## In5Al3P7As (Cm), +3% biaxial strain in the (001) plane
vdW-DF-C09 results
computed direct gap Eg,dir: 1.107 eV

## Mg3PAs (Pmm2, orthorhombic), ε_biax = +2% in the (001) plane
PBE+D3 results
V/N: 24 Å³/atom

## Pd2ScHg (Fm-3m, cubic)
DFT (r2SCAN) results
density of states within about 0.2 eV of the Fermi energy: 0.562 states/eV per atom

## ordered AlP0.5As0.5 (P3m1, trigonal), +3.6% biaxial strain in (0001), no Poisson relaxation
PBEsol+D3(BJ) results
E_strained − E_unstrained: 32.45 meV atom⁻¹
mean biaxial stress (tension positive): 6.351 GPa

## Sb2SeTe2, ultrathin sheet, strained +2.25% along both in-plane axes
DFT (PBEsol) results
remark: doubtful
E_vac − E_VBM: 5.6 eV

## TiMo7 (P2/m)
DFT (PBE) results
shortest Mo–X distance (X in the first shell): 2.716 Å
maximum first-shell bond length around molybdenum: 2.753 Å

## zinc thiogallate (R3m, rhombohedral)
vdW-DF2 results
remark: doubtful: it includes the strain energy of another functional's geometry
energy relative to the I-4 phase: 168.2 meV atom⁻¹

## beta-cristobalite SiO2 (I-42d), +1% biaxial strain in the (001) plane
non-SCC DFTB (tight binding) results
E_strained − E_unstrained: 0.346 meV atom⁻¹
mean biaxial stress (tension positive): 0.399 GPa

## ZrSnP2I2 (Pm, monoclinic)
DFT (r2SCAN) results
remark: doubtful: it includes the strain energy of another functional's geometry
ΔHf: -0.5 eV per atom

## Cu2CoSiO4 (Pmn2_1, orthorhombic)
DFT (r2SCAN) results
net magnetic moment μ: 0.4 Bohr magnetons per atom

## AlB2N3 (P63mc), +0.5% biaxial strain in the (0001) plane
HSE06@PBE results
computed band-gap energy: 5.2 eV

## RuO2 (P42/mnm), +1% uniaxial strain along [001]
DFT (PBEsol) results
lattice constant a: 4.450 Å
c lattice constant: 3.123 Å
mass density: 7.147 g/cm3
mean nearest-neighbor separation: 1.932 Å
shortest O–X distance (X in the first shell): 1.932 Å
maximum first-shell bond length around oxygen: 1.978 Å
experimental value: unstrained RuO2 (P42/mnm): a = 4.49, c = 3.106 Å; unstrained RuO2 (rutile, P42/mnm): density 7.1 g/cm³

## cubic perovskite strontium titanate, ε_biax = -3% in the (111) plane
RPBE results
average electron effective mass: 0.55 m₀
experimental value: SrTiO3 (Pm-3m): electron mass 1.5 mₑ (a cyclotron mass, at a low temperature, by quantum oscillations, on electron-doped single crystals)

## SbInNi2O6 (R3, rhombohedral), ε_biax = +1% in the (0001) plane
DFT (PBEsol) results
net magnetic moment μ: 0.0 Bohr magnetons per atom

## ZrTiCo2As2 (P-4m2, tetragonal)
PET-OMat-S+D3(BJ) (machine-learned potential) results
remark: without LO-TO splitting
highest Γ-point phonon frequency: 304 1/cm

## CoNi2TeO6 (R3, rhombohedral), +1.5% [11-20]/[0001] shear strain
MACE-MPA-0 (machine-learned potential) results
E_strained − E_unstrained: 0.432 meV atom⁻¹
shear stress: 0.840 GPa

## LiIr2Tl (P63/mmc)
DFT (PBE) results
density of states within about 0.2 eV of the Fermi energy: 1.034 states/eV per atom

## ordered Sn0.2Si0.8C (P3m1, trigonal)
GFN1-xTB (tight binding) results
average electron effective mass: 0.59 m₀

## hexagonal cadmium sulfide
DFT (PBE) results
elastic tensor component C13: 37.24 GPa
elastic tensor component C33: 85.84 GPa
elastic tensor component C44: 15.04 GPa
Poisson's ratio from the Hill-averaged bulk and shear moduli: 0.354
longitudinal wave velocity of the polycrystalline aggregate: 4.069 km/s
S-wave velocity of the polycrystalline material: 1.936 km/s
experimental value: C13 45.67 GPa (hexagonal, single crystal, 298 K), C33 93.8 GPa (hexagonal, single crystal, constant electric field), C44 14.7 GPa (hexagonal, single crystal, 293 K, ultrasonic), Poisson's ratio 0.38 (hexagonal, 293 K, polycrystal average from single-crystal data), longitudinal speed of sound 4.5 km/s (300 K), transverse speed of sound 1.84 km/s (wurtzite)

## Si2CGe (P3m1, trigonal), under 6 GPa pressure
PET-MAD-S 1.6 (machine-learned potential) results
V/N: 14 Å³/atom

## B2 NiAl (Pm-3m)
r²SCAN+rVV10 results
V/N: 12 Å³/atom
experimental value: volume 11.96 Å³/atom (diffraction)

## MgSnP2 (I-42d)
DFT (PBEsol) results
V/N: 25 Å³/atom

## In (Pm-3m)
DFT (PBE) results
V/N: 29 Å³/atom
experimental value: In (I4/mmm): volume 26.02 Å³/atom (diffraction)

## anatase titanium dioxide, -2% [110] uniaxial strain
GFN1-xTB (tight binding) results
V/N: 10 Å³/atom
experimental value: unstrained TiO2 (I41/amd): volume 11.36 Å³/atom (diffraction)

## SnGe3Se2Te2 (Pm, monoclinic)
DFT (r2SCAN) results
remark: doubtful: it includes the strain energy of another functional's geometry
ΔHf: -0.1 eV per atom

## ordered ZrGa1.5Al1.5 (I-4m2, tetragonal)
PET-OMAD-S (machine-learned potential) results
wavenumber of the lowest-lying optical phonon at the Brillouin zone centre (negative if imaginary): 103.8 1/cm

## CoCl2, sheet, +4% uniaxial strain along a shortest lattice vector
SevenNet-0 (machine-learned potential) results
E_strained − E_unstrained: 6.243 meV atom⁻¹
2D uniaxial stress σ (positive in tension): 1.371 N/m

## disilicon dinitride oxide (Cmc2_1, orthorhombic), +2% [100] uniaxial strain, lateral dimensions fixed
DFT (PBE) results
remark: without LO-TO splitting
highest Γ-point phonon frequency: 1007 1/cm

## NaSc2LiO4 (C2/m)
WC results
ΔHf: -3.1 eV per atom

## inverse spinel cobalt orthotitanate (Imma, orthorhombic)
PBE+U results
V/N: 11 Å³/atom

## lanthanum tritelluride, ultrathin sheet
DFT (r2SCAN) results
density of states within about 0.2 eV of the Fermi energy: 0.562 states/eV per atom

## ordered CsI0.5Br0.5 (Fm-3m, cubic)
DFT (LDA) results
wavenumber of the lowest-lying optical phonon at the Brillouin zone centre (negative if imaginary): 59.25 1/cm
mean electronic dielectric constant ε∞: 3.538